Calculated properties

Task: estimate the HSEsol result for trigonal K7AgCa8Bi8Cl48 (P-3).
Answer: volume 31.1 Å³ per atom

Q: What does r2SCAN+U give for monoclinic Cu16ScIn7O32 (C2)?
A: The shear modulus is 71 GPa and the Young's modulus is 188 GPa.

Task: estimate the RPBE result for a (112)-oriented surface of orthorhombic CaNiGa4 (Cmcm).
Answer: adsorption energy of CO by RPBE -1.39 eV

Task: estimate the HSE06 result for Yb3B5O12 (Pmna).
Answer: calculated band gap 4.43 eV

Task: estimate the a hydrogen-like model (on r2SCAN's band mass) result for Li substituting for In in InP (remark: a hydrogen-like estimate).
Answer: defect's acceptor level, above the valence-band top 0.04 eV and defect's deepest level, from the nearer band edge 0.18 eV

Task: estimate the r²SCAN result for triclinic LiVO3 (P-1).
Answer: energy of formation -2.53 eV per atom

Task: estimate the r²SCAN result for orthorhombic Ti3Mo3B4 (Amm2).
Answer: bulk modulus 254 GPa

Task: estimate the r²SCAN result for tetragonal ordered Ta0.875Nb0.125 (I4/mmm).
Answer: shear modulus 63 GPa and Young's modulus 171 GPa

Q: What does HSE06 give for trigonal Mg2In2Se4S (P-3m1)?
A: The calculated least direct gap is 1.67 eV and the calculated band gap with spin-orbit coupling is 1.54 eV.

Task: estimate the r2SCAN+rVV10 result for Tb2Ni2Sn (P4/mbm).
Answer: energy of formation -0.62 eV per atom

Q: What does r²SCAN give for a (100)-oriented surface of orthorhombic Mg2AgAl (Cmcm)?
A: The work function is 3.13 eV.

As measured, Hf (P63/mmc) has a work function of 3.6 eV (thermionic).
Q: What does r²SCAN give for a (11-21)-oriented surface of hcp Hf (P63/mmc)?
A: The work function is 3.41 eV.

Task: estimate the r²SCAN result for a (110)-oriented surface of tetragonal WSi (P4/nmm) (slab: large).
Answer: adsorption energy of F by r2SCAN -1.039 eV

Task: estimate the r²SCAN result for monoclinic Hf4CuGe4 (C2/m).
Answer: density 11.36 g/cm³, energy above competing phases 18 meV/atom, cohesive energy 5.65 eV/atom and states at Fermi level 0.36 per eV per atom

Q: What does r²SCAN give for the (100) surface of Ti2N (Fd-3m)?
A: The adsorption energy of OH by r2SCAN is -2.02 eV, the adsorption energy of Cl by r2SCAN is -2.70 eV and the adsorption energy of Cl less that of OH by r2SCAN is -0.681 eV.

As measured, AgAuTe4 (P2/c) has a band gap of 0 eV (metallic, no gap).
Task: estimate the r²SCAN result for sylvanite (AgAuTe4).
Answer: calculated band gap 0.00 eV

Q: What does r²SCAN give for a (11-20)-oriented surface of hexagonal BaAu4Zn6 (P-6m2)?
A: The work function is 3.89 eV.

Q: What does r²SCAN give for Mg4Nb2O9 (P-3c1)?
A: The depth of the self-trapped electron's level is 1.71 eV and the electron self-trapping energy is 0.58 eV.

Q: What does r2SCAN+rVV10 give for the (001) surface of Cd4Te3Se (I-42m)?
A: The surface energy is 0.47 J/m².

Q: What does HSE06 give for monoclinic K3Ho(PO4)2 (P21/m) (remark: 4f levels left out)?
A: The calculated band gap is 7.04 eV.

Q: What does HSE06 give for hexagonal TbBr3 (P63/mmc) (remark: 4f levels left out)?
A: The calculated band gap is 3.64 eV.

Measurements on Ag3VO4 (C2/c) find a volume of 14.55 Å³/atom (153 K, diffraction).
Task: estimate the r2SCAN+rVV10 result for tetragonal Ag3VO4 (I-42m).
Answer: volume 14.9 Å³ per atom

Task: estimate the r²SCAN result for orthorhombic CaPt3O6 (Cmmm).
Answer: energy of formation -1.25 eV per atom

Q: What does r²SCAN give for a (10-1)-oriented surface of monoclinic MgSc5N6 (C2/m)?
A: The work function is 4.56 eV.